First-principles data

When tetragonal BaMg₂AuZn in I4mm is calculated with SevenNet-0 (machine-learned potential) (remark: doubtful: it relaxed to a cell whose proportions differ from the given one's by over 8%), the average volume per atom is 26.5 Å^3/atom. We ran PBEsol+SOC on A-Gd₂O₃ and found that its largest atomic spin magnetic moment is 6.736 μ_B and its maximum absolute m_orb over all atomic sites is 0.016 μ_B. We ran DFT-r2SCAN on tetragonal Nb₂Fe in I4/mmm and found that its formation energy is 0.06 eV atom⁻¹. We ran r²SCAN+rVV10 on zinc-blende GaBi and found that its density of states within about 0.4 eV of the Fermi energy is 0.092 states/eV per atom. When hexagonal BaAuSi in P-6m2 is calculated with WC, the formation energy is -0.61 eV atom⁻¹. We ran DFT-HSE06 on HfZrNi2Ge4 in P4mm and found that its calculated E_gap is 0.00 eV. We ran DFT-HSE06 on tetragonal La₂Pd₄Sb₂AsP in P-4m2 (1 + 1 superlattice) and found that its calculated E_gap is 0.00 eV. When orthorhombic Cu₁₀InPb in Pmmm is calculated with DFT-r2SCAN, the density is 9.867 g/cc, the mean nearest-neighbor separation is 2.556 Å, the lattice parameter a is 3.878 Å, the lattice parameter b is 3.902 Å, the unit cell dimension c is 10.65 Å and the avg. distance from Cu to its 12 NNs is 2.665 Å. We ran PET-OMat-S (machine-learned potential) on rhombohedral SrNiAu₂ in R3m and found that its formation energy is -0.38 eV atom⁻¹. We ran DFT-r2SCAN on BaCaMg4Sb4 in Cmmm (1 + 1 superlattice) and found that its avg. distance from Ca to its 8 NNs is 3.695 Å. We ran DFT-HSE06 on tetragonal Li₂Nb₂FeRuPb₂ in P-4m2 (1 + 1 superlattice) and found that its formation energy is 0.07 eV atom⁻¹. When AgAuIn2 in P21/c (2 + 2 superlattice) is calculated with DFT (LDA), the density of states within about 0.4 eV of the Fermi energy is 0.330 states/eV per atom. We ran DFT-PBEsol on rhombohedral Ti₂Al₃Pt₃ in R-3m (1 + 1 superlattice) and found that its formation energy is -0.77 eV atom⁻¹. When LaScAl4 in F-43m (1 + 1 superlattice) is calculated with SevenNet-0 (machine-learned potential), the B0 is 78 GPa. When rhombohedral Rb₂ZrI₃Br₃ in R-3m (2 + 2 superlattice) is calculated with DFT-r2SCAN (remark: doubtful), the mh* (harmonic average over directions) is 0.866 m₀. We ran GW (G0W0@PBEsol) on trigonal NaCuBrI in P3m1 and found that its calculated E_gap is 2.54 eV. We ran DFT-PBEsol on B27-TiB and found that its average volume per atom is 10.4 Å^3/atom. As measured, it has a volume of 10.67 Å³/atom (diffraction). We ran LAK on orthorhombic Au₂Zn₃Cu₃ in Pmmm (1 + 1 superlattice) and found that its density of states within about 0.4 eV of the Fermi energy is 0.274 states/eV per atom. When InB2 in P6/mmm is calculated with DFT-r2SCAN, the elastic stiffness constant C33 is 90.46 GPa, the elastic stiffness constant C44 is 11.50 GPa, the Voigt-Reuss-Hill Poisson ratio ν_VRH is 0.331, the longitudinal sound velocity vl (polycrystalline) is 5.205 km/s, the isotropic aggregate VS is 2.619 km/s and the θD from elastic constants is 383.9 K. When tetragonal YNi₂SiGe in P4/nmm (1 + 1 superlattice) is calculated with DFT-r2SCAN, the density of states within about 0.4 eV of the Fermi energy is 0.506 states/eV per atom. When AgCuAlGaSe2Te2 in C2 (1 + 1 superlattice) is calculated with DFT-HSE06, the formation energy is -0.56 eV atom⁻¹. We ran TM on tetragonal Sc₄Au₂TlCd in P4/mmm (2 + 2 superlattice) and found that its calculated E_gap is 0.00 eV. When AlB2-type ZrB₂ in P6/mmm is calculated with DFT-PBEsol, the B0 is 251 GPa. In experiments on it, the bulk modulus is 218 GPa. We ran mBEEF on Sc2IrNi in Fm-3m and found that its density of states within about 0.4 eV of the Fermi energy is 0.516 states/eV per atom.